Calculated properties

Task: estimate the DFT-r2SCAN result for Mn substituting for Li in LiSiNO (Pca21) (1 in 8).
Answer: net spin moment of the cell 4 μB and largest spin moment on one atom 3.942 μB

Q: What does GFN1-xTB (tight binding) give for As₄In₅P (Cm, #8)?
A: The shear modulus (Hill average) is 15.79 GPa, the Young's modulus (Hill average) is 43.24 GPa, the Poisson's ratio (Hill average) is 0.370 and the Vickers hardness (empirical estimate) is 2.384 GPa.

Q: What does DFT-PBEsol give for the (100) surface of PtNiSi2 (Pmn21) (5.2 Å film)?
A: The mean distance to the nearest neighbour is 2.288 Å, the distance between the film's outermost nuclei is 3.389 Å and the shortest distance between two atoms is 2.230 Å.

Task: estimate the DFT-r2SCAN result for a substitutional Sc impurity at the Hf site in cubic Laves phase HfZn₂ (sublattice concentration 1/8) (remark: doubtful: it includes the strain energy of another functional's geometry).
Answer: substitution energy -0.3 eV

Q: What does PBEsol+D3(BJ) give for neutral antisite Bi on the Sb sublattice in a sheet of Bi₄Sb₂Te₉ (simulation box of 30 atoms)?
A: The ionization energy is 5.3 eV.

Q: What does PET-MAD-S 1.6 (machine-learned potential) give for a substitutional Ga impurity at the Hg site in MgCdHgS₃ (magnesium cadmium mercury sulfide) (P3m1, #156) (sublattice concentration 1/4)?
A: The substitution energy is -1.0 eV.

Task: estimate the rVV10 result for C (R3̄m, #166).
Answer: volume 9 Å³/atom
Experiment gives C (Fd-3m) a volume of 5.67 Å³/atom (diffraction).

Task: estimate the DFT (LDA) result for a neutral P vacancy defect in CaCuP (calcium copper phosphide) (P6₃/mmc, #194) (simulation box of 24 atoms).
Answer: density of states within about 0.4 eV of the Fermi level 0.331 states/eV per atom

Q: What does DFT-PBEsol give for SrAl2Si2 (P-3m1)?
A: The energy of formation is -0.3 eV/atom.

Q: What does DFT-PBEsol give for GeO₇Sc₂Si (Cm, #8)?
A: The volume is 12 Å³/atom.

Q: What does DFT-PBE give for a (010)-oriented Ge₂SbScTe₅ surface (Cm, #8) (film thickness 5.9 Å)?
A: The ionization energy is 4.6 eV.

Q: What does DFT-r2SCAN give for a neutral Mo vacancy defect in Chevrel-phase BaMo₆S₈ (simulation box of 30 atoms)?
A: The mean outward shift of the defect site's first shell of neighbours is -0.014 Å and the largest shift of a host atom is 0.152 Å.

Task: estimate the MACE-MPA-0+D3(BJ) (machine-learned potential) result for AlGa₃In₄S₄Se₄ (Pm, #6).
Answer: energy of formation -0.6 eV/atom

Q: What does PET-MAD-S 1.6 (machine-learned potential) give for neutral antisite Cu on the Ru sublattice in Ru-Cu-Al compound RuCuAl₄ (P4/mmm, #123) (24-atom supercell, referenced to the pure elements)?
A: The defect formation energy is 1.7 eV.

Q: What does PET-OMat-S+D3(BJ) (machine-learned potential) give for Rb substituting for Cs in CsKAgGaF6 (F-43m) (1 in 4)?
A: The substitution energy is 0.0 eV.

Task: estimate the BLYP result for In₂Sc₅N₇ (indium scandium nitride) (C2/m, #12) (remark: doubtful: it includes the strain energy of another functional's geometry).
Answer: energy of formation -1.2 eV/atom

Task: estimate the RPBE result for the (10-10) surface of Ti (P6/mmm) (16.7 Å film).
Answer: work function 3.5 eV
Measurements on Ti (P63/mmc) find a work function of 4.3 eV.

Q: What does DFT-PBEsol give for a (110) slab of CrB₄ (chromium boride) (Immm, #71) (film thickness 4.9 Å)?
A: The mean distance to the nearest neighbour is 1.749 Å, the distance between the film's outermost nuclei is 3.116 Å and the shortest distance between two atoms is 1.644 Å.

Task: estimate the PBE+D3(BJ) result for 2H-S₂Ta.
Answer: volume 19 Å³/atom
In experiments on S2Ta (P63/mmc), the volume is 19.18 Å³/atom (diffraction).

Task: estimate the DFT-PBE result for a (112̄0) slab of Ga₄AlSb₅ (gallium aluminum antimonide) (R3m, #160) (film thickness 8.7 Å).
Answer: ionization energy 4.5 eV

Q: What does DFT-PBE give for HfZrNbS₆ (hafnium zirconium niobium sulfide) (Cm, #8) (remark: doubtful: it includes the strain energy of another functional's geometry)?
A: The energy of formation is -1.3 eV/atom.

Q: What does WC give for a (001)-oriented B1 BaSe surface (film thickness 13.1 Å)?
A: The electron affinity is 2.4 eV.
In the lab, BaSe (cubic, Fm-3m) shows an electron affinity of 0.95 eV (298 K).

Q: What does DFT-r2SCAN give for a substitutional Bi impurity at the Ge site (site 2 of 2) in CaGe₂MgSi₂ (R3m, #160) (sublattice concentration 1/8)?
A: The density of states within about 0.4 eV of the Fermi level is 0.254 states/eV per atom.

Task: estimate the DFT-PBEsol result for a (101̄0)-oriented HfO₄Si surface (P6₃mc, #186) (film thickness 5.1 Å).
Answer: electron affinity 3.1 eV

Q: What does DFT-PBE give for a neutral P vacancy defect (site 3 of 4) in InGa₃Al₂P₆ (indium gallium aluminum phosphide) (Pmm2, #25) (simulation box of 24 atoms) (remark: doubtful: the moment doesn't fit the electron count, so bands are partly filled on this k-mesh)?
A: The net spin moment of the cell is 0.553 μB and the largest spin moment on one atom is 0.050 μB.

Task: estimate the DFT-PBEsol result for a (101̄1)-oriented ilmenite CdO₃Ti surface (R3̄, #148) (film thickness 13.0 Å).
Answer: ionization energy 6.3 eV

Task: estimate the r2SCAN+D3(BJ)-ATM result for Sb substituting for Sn (site 3 of 3) in HfSn3S8 (Cm) (1 in 6) (remark: doubtful: it includes the strain energy of another functional's geometry).
Answer: substitution energy 1.1 eV

Q: What does RPBE give for a (101̄0)-oriented hexagonal close-packed Zn surface (film thickness 6.8 Å) (remark: doubtful)?
A: The density of states within about 0.4 eV of the Fermi level is 0.338 states/eV per atom.

Task: estimate the RPBE result for a (100)-oriented S₂Se₃TeZn₆ surface (C2, #5) (film thickness 6.0 Å).
Answer: ionization energy 5.3 eV

Q: What does HSE06@PBE give for a (100)-oriented GeSi₅ surface (I4̄m2, #119) (3.9 Å film with H-terminated surfaces)?
A: The calculated band gap is 2.9 eV.

Q: What does DFT-r2SCAN give for a substitutional N impurity at the O site (site 5 of 5) in Ba₄HfO₁₂TiZr₂ (I4mm, #107) (N doping level: 4.17%)?
A: The net spin moment of the cell is 1 μB and the largest spin moment on one atom is 0.526 μB.

Q: What does DFT-PBE give for a substitutional O impurity at the N site (next to 3 Mo and 3 Ta) in TaWMoN₃ (tantalum tungsten molybdenum nitride) (P3m1, #156) (sublattice concentration 1/12)?
A: The lattice constant a is 2.912 Å, the lattice constant c is 8.765 Å, the mean distance from the doped site to its 6 nearest neighbours is 2.338 Å and the change in volume per atom is 1.935 %.